Simulation summary

| Crystal | Symmetry | System | Method | Remark | Cell volume per atom [Å3/atom] | experiment |
|---|---|---|---|---|---|---|
| NiAs-type AlAs | P63/mmc | +1% uniaxial strain along [0001] | GFN1-xTB (tight binding) | doubtful: it relaxed to a cell whose proportions differ from the given one's by over 8% | 16.8 | unstrained AlAs (F-43m): volume = 22.67 Å³/atom (diffraction) |
| cubic Ba2FeBiO6 | #225 | - | PBEsol | not the ground state | 14.1 | - |